DFT results

HSE06 run on caesium bismuth telluride (CsBi4Te6) (space group C2/m, no. 12), biaxially strained by +2% in the (100) plane, cell otherwise fixed finished: computed E_g (direct) = 0.889 eV, elastic strain energy = 5.146 meV atom⁻¹, average in-plane stress (σ_xx + σ_yy)/2 (tensile > 0) = 1.007 GPa [experiment: unstrained CsBi4Te6 (C2/m): band gap 0.1 eV (approximate value)]
mBJ run on Sr2ZnAsPO8 (space group R3m, no. 160) finished: m_e* = 0.51 m_0
HSE06 run on Sr2Co2In (space group Immm, no. 71), in the ferromagnetic phase finished: computed energy band gap = 0.00 eV
SevenNet-l3i5 (machine-learned potential) run on La4ScSbSe2 (space group P2/m, no. 10) (remark: doubtful: it relaxed to a cell whose proportions differ from the given one's by over 8%; without LO-TO splitting) finished: ω_max(Γ) = 171 cm⁻¹
MACE-MPA-0+D3(BJ) (machine-learned potential) run on C5H8NO3PS (space group P2_1/c, no. 14), pressure: 3 GPa (remark: doubtful: it relaxed to a cell whose proportions differ from the given one's by over 8%; without LO-TO splitting) finished: ω_max(Γ) = 3191 cm⁻¹
LDA run on magnesium orthogermanate (Mg2GeO4) (space group I-42d, no. 122), +3% (001) biaxial strain finished: computed energy band gap = 3.12 eV [experiment: Mg2GeO4 (spinel, Fd-3m): optical gap 5.1 eV (film, spectroscopic ellipsometry)]
HSE06 run on Pd5Cu3 (space group P4/mmm, no. 123) finished: computed energy band gap = 0.00 eV
PBEsol run on Sn5ZnSe3Te3 (space group P3m1, no. 156) finished: density of states within about 0.4 eV of the Fermi energy = 0.164 states/eV per atom
PBEsol run on Zr2Hf2S7Se (space group Cm), at 4 GPa (remark: doubtful: the gap is so narrow that the bands may be crossed or inverted) finished: computed E_g (direct) = 0.017 eV
PBEsol run on Ca2Ni3As (space group R-3m), +2.4% shear strain between [0001] and [11-20] finished: density of states within about 0.2 eV of the Fermi energy = 0.551 states/eV per atom, elastic strain energy = 1.000 meV atom⁻¹, τ = 0.851 GPa
HSE06+D3(BJ) run on HfSnS4 (space group P-3m1), on the lattice of HfTiS4 finished: computed E_g (direct) = 2.142 eV
WC run on Ni6RhCo (space group P4/mmm, no. 123) finished: density of states within about 0.2 eV of the Fermi energy = 1.460 states/eV per atom, spin polarization around the Fermi energy = -69.38 %, highest spin moment of any atom = 1.862 Bohr magnetons
r2SCAN run on LaZr2Sn (space group Cmcm, no. 63) finished: B_0 = 66 GPa
r2SCAN+D3(BJ) run on Hf4VSSe9 (space group P3m1, no. 156) finished: density of states within about 0.4 eV of the Fermi energy = 0.205 states/eV per atom, spin polarization around the Fermi energy = 66.38 %, highest spin moment of any atom = 1.488 Bohr magnetons
HSE06 run on Pd5PbAs (space group P4/mmm, no. 123) finished: computed energy band gap = 0.00 eV
HSE06 run on B2 VRu (space group Pm-3m), at 4 GPa finished: volume = 12.9 Å³ per atom [experiment: VRu (Pm-3m) at ambient pressure: volume 13.50 Å³/atom (diffraction)]
r2SCAN run on Sc2VAsO8 (space group Amm2, no. 38), +1.5% (001) biaxial strain finished: threshold energy for strong absorption (10 per micrometer) = 4.074 eV, R(589 nm) = 12.62 %, refractive index at 589 nm = 2.102, extinction coefficient k at 589 nm = 0.000, refractive index at 193 nm = 2.122, extinction coefficient k at 193 nm = 1.040
PBEsol run on TiNbPd8 (space group P4/m, no. 83), pressure: 6 GPa finished: computed energy band gap = 0.00 eV
AM05 run on Cs2HgS2 (space group C2/m, no. 12) finished: m_e* = 0.44 m_0
SevenNet-0 (machine-learned potential) run on NbNi7 (space group Fm-3m) finished: speed of sound (longitudinal, polycrystalline) = 5.795 km s⁻¹, speed of sound (shear waves, polycrystal) = 2.685 km s⁻¹, Θ_D (elastic) = 396.8 K
HISS run on Co3Zn2B2 (space group Cmmm) (remark: doubtful: the cell isn't fully relaxed) finished: net spin moment = 0.55 μB/atom
AM05 run on HfFeNi6 (space group P4/mmm, no. 123) finished: computed energy band gap = 0.00 eV
PET-MAD-S 1.6 (machine-learned potential) run on Nb4PbC2 (space group R-3m, no. 166) finished: lowest optical phonon frequency at Γ (imaginary shown as negative) = 50.70 cm⁻¹
MGGAC run on VCoGe (space group Pnma), -0.8% biaxial strain in the (001) plane (remark: doubtful: the average over energy may be far from the value at the Fermi level itself, and can even change the other way) finished: density of states within about 0.4 eV of the Fermi energy = 0.727 states/eV per atom